Simulation summary

Nb2Mo2Ge3Si5 (Amm2, No. 38) / MACE-MPA-0 (machine-learned potential) / compression modulus 186 GPa
cubic BaSnO3 (Pm-3m) / CHGNet 0.3.0 (machine-learned potential) / compression modulus 119 GPa; vs observed: bulk modulus = 178 GPa (cubic perovskite, powder, high-pressure x-ray diffraction)